Calculated properties

CH₃Cl (space group #36) (at 3 GPa) was studied in r2SCAN+D3(BJ), where its cell volume per atom equals 9.6 Å³/atom.
InAl₃P₂SbAs (space group #38) (at 3 GPa) was studied in SG4, where its cell volume per atom equals 23.1 Å³/atom.
Within r2SCAN, anti-CdCl2-type Y₂C is found to have a cell volume per atom of 23.2 Å³/atom. Experimentally, it has a volume of 22.71 Å³/atom (diffraction).
B2 PdIn (-2% biaxial strain in the (111) plane) was studied in r2SCAN+rVV10, where its cell volume per atom equals 16.9 Å³/atom.
CaSn₂ (space group #63) was studied in HSE06, where its cell volume per atom equals 27.6 Å³/atom.
Within PBEsol, ZrSi₄C₅ (space group #156) is found to have a cell volume per atom of 11.4 Å³/atom.
Li₂CdIn (space group #216) was studied in HSE12, where its cell volume per atom equals 19.1 Å³/atom.
TiMoC₂ (space group #160) was studied in r2SCAN, where its cell volume per atom equals 10.3 Å³/atom.